Y₂PdAuAl₄ in Amm2, orthorhombic, (010) face, 6.5 Å thin film
functional: HSE06 hybrid DFT
computed band gap: 0.00 eV

CoSn₄ in P4/nbm, tetragonal
functional: WC
computed band gap: 0.00 eV

RbLaS2 in R-3m, (11-20) surface, 6.4 Å film
functional: GW (G₀W₀@r2SCAN)
computed band gap: 4.16 eV
measured: RbLaS2 (R-3m): band gap 3.84 eV (doped, band edge in photoluminescence excitation)

Sc2NiAl4Ge2 in I4/mmm
functional: HSEsol
computed band gap: 0.00 eV